Computed values

Within PET-OMAD-S (machine-learned potential), the (11-20) surface plane of Ga2NP (P3m1) (slab thickness = 7.0 Å) is found to have a specific surface energy of 0.46 J m⁻². The (1 1 0) surface plane of ZB GaAs (slab thickness = 10.1 Å) was studied in PET-OMat-S (machine-learned potential), where its specific surface energy equals 0.55 J m⁻². In the lab, it shows a surface energy of 0.86 J/m² (zinc-blende, (110) face). Within HSE, a Zn_Ga center (site 2 of 2) in In2Ga2SSe3 (P3m1) (1 out of 8) is found to have a computed HOMO-LUMO gap of 0.000 eV. Within r²SCAN, a neutral C_N center (site 2 of 2) in Hf2TiCN2 (Imm2) (calculated in a cell of 30 atoms) is found to have a density of states within about 0.4 eV of the Fermi energy of 0.281 states/eV per atom. The (0 0 1) surface plane of Cu4TiS4 (I-42m) (slab thickness = 21.4 Å) was studied in GGA-PBE, where its computed band gap Eg equals 0.98 eV. A neutral Y_Ag center in CsCl-type AgY (32-atom supercell, Y-rich conditions) was studied in r²SCAN, where its E_f equals 1.18 eV. delafossite AgInO2 (R-3m) was studied in HSEsol, where its computed minimum vertical band gap equals 2.491 eV. As measured, AgInO2 (R-3m) has a smallest direct gap of 3.0 eV (3-layer polytype, powder, diffuse reflectance). Within PET-OMat-S (machine-learned potential), the (0 0 1) surface plane of CoNiGeSi (P21/m) (slab thickness = 5.8 Å) is found to have a specific surface energy of 1.49 J m⁻². A sheet of 6R-TaS2 (R3m) (2 layers) was studied in PBE+D3(BJ), where its cleavage energy Ecl equals 0.66 J m⁻². Within HSE, the (1 0 0) surface plane of HfTiO4 (P21) (slab thickness = 14.8 Å) is found to have an E_vac − E_VBM of 8.30 eV. Within SevenNet-l3i5 (machine-learned potential), the (0 1 0) surface plane of In3Al2P2As3 (Cm) (slab thickness = 6.2 Å) is found to have a specific surface energy of 0.61 J m⁻². Within r²SCAN, B2Te5 (I4/m) is found to have a cell length a of 7.914 Å, a c-axis length of 6.150 Å, a density ρ of 5.686 g/cm3, an avg. NN distance rNN of 2.392 Å and a shortest interatomic distance of 2.283 Å. Within GGA-PBE, Ti4SiPd (P-6m2) is found to have a cell length a of 4.478 Å, a c-axis length of 5.491 Å, a density ρ of 5.677 g/cm3, an avg. NN distance rNN of 2.554 Å and a shortest interatomic distance of 2.491 Å. cubic BaPbO3 (Pm-3m) was studied in MACE-MPA-0 (machine-learned potential), where its Hill-averaged shear modulus GH equals 54.32 GPa, its E_VRH equals 137.3 GPa, its c11 equals 188.5 GPa, its c12 equals 51.26 GPa and its c44 equals 46.44 GPa. The (10-10) surface plane of LaPd2Zn (P63/mmc) (slab thickness = 7.6 Å) was studied in MACE-MPA-0 (machine-learned potential), where its specific surface energy equals 1.23 J m⁻². Within GGA-PBEsol, ZrTi3Ge4Si4 (C222) is found to have a formation energy per atom of -0.58 eV per atom. Within r²SCAN, the (010) surface of Al4PAs2Sb (Cm) (10.2 Å film) is found to have a conduction band minimum below the vacuum level of 4.54 eV. Within GGA-PBEsol, the (11-20) surface plane of In2ScAlAs4 (P3m1) (slab thickness = 8.4 Å) is found to have a specific surface energy of 0.58 J m⁻². Within optB88-vdW, a neutral Si vacancy (9-fold site) in NbReSi (P31m) (27-atom cell) is found to have a density of states within about 0.4 eV of the Fermi energy of 0.459 states/eV per atom. A neutral Mg-on-Te antisite (next to 3 Mg and 1 Zn) in MgZn5Se3Te3 (P3m1) (36-atom cell) was studied in PBE+D3, where its computed largest Eg near the Fermi energy equals 0.786 eV and its computed HOMO-LUMO gap equals 0.179 eV. Within r²SCAN, a N_O center (site 2 of 10) in Ta3VO10 (Pm) (10% N doping) (remark: doubtful) is found to have a maximum site-projected spin moment of 0.627 μB. A neutral Cu_i center in Sc2Ge2Te5 (P-3m1) (calculated in a cell of 36 atoms) was studied in LDA, where its computed largest Eg near the Fermi energy equals 0.395 eV and its computed HOMO-LUMO gap equals 0.000 eV. Within GGA-PBE, the (11-20) surface plane of wurtzite HgSe (slab thickness = 8.7 Å) is found to have an E_vac − E_VBM of 5.41 eV. Measurements on HgSe (F-43m) find an ionisation energy of 5.8 eV (photoelectric threshold). Within GGA-PBE, a Ga_Al center in SrAl2Si2 (P-3m1) (1 out of 12) is found to have a density of states within about 0.4 eV of the Fermi energy of 0.152 states/eV per atom. Within HSE, ScVAs2Cl2 (Pm) is found to have a computed band gap Eg of 1.08 eV. K6BiSbS8 (Cm) was studied in GGA-PBE, where its average nearest-neighbor distance around Sb (CN = 4) equals 2.370 Å and its average nearest-neighbor distance around Bi (CN = 4) equals 2.476 Å. Within GGA-PBEsol, Mg2SnSiN4 (C2) is found to have a cell length a of 10.05 Å, a cell length b of 4.714 Å and a c-axis length of 9.311 Å. Within PBE+D3, a neutral Mg-on-Zn antisite in MgZn3O4 (Pm-3m) (32-atom cell, from the pure elements) is found to have an E_f of -2.74 eV. Within r²SCAN, Sr2CdSi2O7 (P-421m) is found to have a conduction-band effective mass of 0.46 m0. Within GGA-PBEsol, the (1 0 0) surface plane of WPt3 (I4/mmm) (slab thickness = 3.9 Å) (remark: doubtful: it includes the strain energy of another functional's geometry) is found to have a specific surface energy of 2.58 J m⁻². Within GGA-PBE, the (100) surface of CaBe2Ge2 (P4/nmm) (4.0 Å film) is found to have a work function of 3.79 eV. The (11-20) surface of Pb2SSe (R-3m) (6.4 Å film) was studied in PET-OMAD-S (machine-learned potential), where its specific surface energy equals 0.63 J m⁻².